First-principles data

[revPBE+D3(BJ)] BBe2F2O3Rb (No. 155) (remark: doubtful: it includes the strain energy of another functional's geometry): formation enthalpy = -2.8 eV/atom
[PET-OMat-S (machine-learned potential)] Co6Cu5Ru3 (No. 156): formation enthalpy = 0.1 eV/atom
[r2SCAN meta-GGA] Ga2IP (No. 156) (remark: doubtful: it includes the strain energy of another functional's geometry): formation enthalpy = -0.2 eV/atom
[GGA-PBEsol] rhodium(IV) oxide (No. 141) (remark: doubtful): formation enthalpy = -0.7 eV/atom; vs expt.: RhO2 (P42/mnm): formation enthalpy -244.9 kJ/mol (powder, 298.15 K, solid-state EMF cell)
[r2SCAN meta-GGA] HfO8Ti2Zr (No. 38): formation enthalpy = -3.5 eV/atom
[DFT-LDA] Cu6CSe (P-6m2) (remark: doubtful: it includes the strain energy of another functional's geometry): formation enthalpy = 0.6 eV/atom
[DFT-LDA] NiAg (P4/mmm): formation enthalpy = 0.3 eV/atom
[GGA-PBE] platinum monosilicide (No. 186) (remark: doubtful: it includes the strain energy of another functional's geometry): formation enthalpy = -0.3 eV/atom; vs expt.: PtSi (Pnma): formation enthalpy -120 kJ/mol (298.15 K)
[MACE-MPA-0 (machine-learned potential)] Co2Pt5RuSi8 (No. 8): formation enthalpy = -0.6 eV/atom
[r2SCAN meta-GGA] CaO6SrZr2 (No. 123) (remark: doubtful: it includes the strain energy of another functional's geometry): formation enthalpy = -3.5 eV/atom
[PBE+D3] GeO8Si3 (No. 150) (remark: doubtful: it includes the strain energy of another functional's geometry): formation enthalpy = -2.5 eV/atom
[DFT-LDA] β-stannous sulfide (No. 63): formation enthalpy = -0.6 eV/atom; vs expt.: SnS (Pnma): formation enthalpy -24 kcal/mol, or -0.52 eV/atom (298 K)
[SevenNet-0 (machine-learned potential)] ThCr2Si2-type As2BaPd2: formation enthalpy = -0.8 eV/atom
[PET-OMat-S (machine-learned potential)] VTaNb2N4 (P-6m2), P-6m2 order with 9% unlike pairs: formation enthalpy = -1.1 eV/atom
[SevenNet-l3i5 (machine-learned potential)] N2OTiZr2 (No. 139): formation enthalpy = -1.9 eV/atom
[DFT-LDA] NbP2Ta (No. 187): formation enthalpy = -1.1 eV/atom
[vdW-DF-cx] cupric selenide (No. 225): formation enthalpy = 0.0 eV/atom; vs expt.: CuSe (α, P63/mmc): formation enthalpy -39.5 kJ/mol (298 K)
[GGA-PBE] AlVTe4, sheet (remark: doubtful: it includes the strain energy of another functional's geometry): formation enthalpy = -0.2 eV/atom
[GGA-PBEsol] cubic germanium(II) telluride: formation enthalpy = -0.1 eV/atom; vs expt.: GeTe (R3m): formation enthalpy -7.8 kcal/mol, or -0.169 eV/atom (298 K)
[GGA-PBEsol] PSiSr (No. 146): formation enthalpy = -0.5 eV/atom
[GGA-PBE] MoSe6W (No. 123): formation enthalpy = 0.2 eV/atom
[r2SCAN+rVV10] Hf2KO6Sc (No. 38) (remark: doubtful: it includes the strain energy of another functional's geometry): formation enthalpy = -3.4 eV/atom
[r2SCAN meta-GGA] AuO2Sb (No. 166) (remark: doubtful: it includes the strain energy of another functional's geometry): formation enthalpy = -0.3 eV/atom
[PET-MAD-S 1.6+D3(BJ) (machine-learned potential)] AlGaN3Y (No. 156): formation enthalpy = -1.1 eV/atom
[MACE-MPA-0 (machine-learned potential)] NO2SrTa (No. 40): formation enthalpy = -2.5 eV/atom
[GGA-PBE] Ni4Ag3In3 (P2/m): formation enthalpy = 0.1 eV/atom
[GGA-PBEsol] BaO6PbSn2 (No. 123) (remark: doubtful: it includes the strain energy of another functional's geometry): formation enthalpy = -1.9 eV/atom
[r2SCAN meta-GGA] AlTaW (No. 187): formation enthalpy = 0.2 eV/atom
[GGA-PBE] NiSi2Sm3 (No. 62): formation enthalpy = -0.7 eV/atom
[r2SCAN meta-GGA] GeI3Tl (No. 63): formation enthalpy = -0.6 eV/atom
[MS2] Cl6GeSnTl2 (No. 6) (remark: doubtful: it includes the strain energy of another functional's geometry): formation enthalpy = -1.0 eV/atom
[r2SCAN meta-GGA] GaSe, sheet (remark: doubtful: it includes the strain energy of another functional's geometry): formation enthalpy = -0.7 eV/atom